DFT results

AlN with 16.7% cation-site La doping in the layered-hexagonal (h-BN-type) phase, layers held planar, clamped to the wurtzite phase's (0001) plane at +3% biaxial strain, one quasi-random Al40La8N48 cell by LDA (remark: not checked against measurements) => lattice constant a 3.321 Å, unit-cell dimension along the c axis 4.659 Å
polar orthorhombic Hf0.5Zr0.5O2 whose cation sites are 6.25% Al and 3.12% Si, with 1.56% of the O sites vacant to compensate, stress-free, one quasi-random Zr15Hf14Al2SiO63 cell by r²SCAN+rVV10 (remark: not checked against measurements; the polar phase is strongly distorted) => lattice constant a 5.248 Å, lattice constant b 4.991 Å, unit-cell dimension along the c axis 5.042 Å
calcium and hafnium co-doped AlN, rocksalt phase, at 8.33% and 8.33% of the cation sites, respectively, stress-free, one quasi-random Al40Ca4Hf4N48 cell by PBEsol (remark: not checked against measurements) => lattice constant a 4.179 Å
cation-anion co-doped bulk Al0.75Sc0.25N in the graphite-like hexagonal phase (sheets held planar, Mg replacing 4.17% of cations and O replacing 4.17% of anions), stress-free, one quasi-random Al34Sc12Mg2N46O2 cell by LDA (remark: not checked against measurements) => lattice constant a 3.379 Å, unit-cell dimension along the c axis 4.217 Å
rutile (TiO2)_16 cell with Be occupying 1 of the Ti sites and 1 of the interstitial sites, lowest arrangement found, stress-free, space group C2/m, the ideal rutile cell's axes a ≤ b by LDA (remark: not checked against measurements; the rutile cell is partly reconstructed; the rutile cell can't hold a distortion that may lower it) => a 4.523 Å, lattice parameter b 4.625 Å, length of lattice vector c 2.901 Å, cell volume divided by the number of formula units 30.34 Å^3, maximum deviation of the cell angles from 90° 0.1 deg
polar orthorhombic HfO2 whose cation sites are 12.5% Gd and 6.25% Si, with 3.12% of the O sites vacant to compensate, stress-free, one quasi-random Hf26Gd4Si2O62 cell by r2SCAN (remark: not checked against measurements; the polar phase is strongly distorted) => lattice constant a 5.319 Å, lattice constant b 5.085 Å, unit-cell dimension along the c axis 5.127 Å
wurtzite Al0.67Sc0.33N with 8.33% La on the cation sublattice, (0001) film at +2% biaxial strain, one quasi-random Al28Sc16La4N48 cell by r²SCAN+rVV10 (remark: not checked against measurements) => lattice constant a 3.396 Å, unit-cell dimension along the c axis 4.976 Å
polar orthorhombic (Pca21) Hf0.25Zr0.75O2 with Ca on 3.12% of the cation sites and compensating vacancies on 1.56% of the O sites, stress-free, one quasi-random Zr24Hf7CaO63 cell by HSE06 (remark: not checked against measurements) => lattice constant a 5.265 Å, lattice constant b 5.056 Å, unit-cell dimension along the c axis 5.097 Å
perovskite-phase BaZrO3 with Ca occupying 2 of the Ba sites in 8 formula units, one quasi-random cell, stress-free, space group Pmm2, pseudocubic axes a ≤ b ≤ c by r²SCAN+rVV10 (remark: not checked against measurements) => a 4.148 Å, lattice parameter b 4.154 Å, length of lattice vector c 4.161 Å, cell volume divided by the number of formula units 71.70 Å^3
rutile TiO2 with 1 Zr for Ti in 8 formula units, (101) film clamped to the lattice of SnO2, space group P1, the ideal rutile cell's axes by LDA (remark: not checked against measurements; for one orientation of the dopants) => a 4.721 Å, lattice parameter b 4.725 Å, length of lattice vector c 2.940 Å, cell volume divided by the number of formula units 32.73 Å^3, maximum deviation of the cell angles from 90° 3.3 deg
wurtzite GaN with 50% Sc on the cation sublattice, (0001) film at -1% biaxial strain, one quasi-random Ga24Sc24N48 cell by r2SCAN (remark: not checked against measurements) => lattice constant a 3.350 Å, unit-cell dimension along the c axis 5.214 Å
Cd3In in Pm-3m, cubic by r2SCAN (remark: the lattice has imaginary phonons at 295 K in one or more functionals) => a 4.4986 Å
AuLi2Sn in F-43m, cubic by PBEsol => a 6.438 Å; vs measured: a = 6.438 Å (diffraction)
ZB Zn0.67Mg0.33O containing tin dopants on 2.08% of cation sites and compensating cation vacancies at a site fraction of 2.08%, stress-free, one quasi-random Zn30Mg16SnO48 cell by LDA (remark: not checked against measurements) => lattice constant a 4.510 Å
Nb3S6Sn in P6322, hexagonal by r2SCAN => a 5.828 Å, length of lattice vector c 14.476 Å; vs measured: a = 5.778, c = 14.394 Å (single crystal, single-crystal X-ray diffraction)
polar orthorhombic (Pca21) ZrO2 with Ti on 6.25% of the cation sites, (001) film at 0% biaxial strain, one quasi-random Zr30Ti2O64 cell by PBEsol (remark: not checked against measurements) => lattice constant a 5.249 Å, lattice constant b 5.030 Å, unit-cell dimension along the c axis 5.056 Å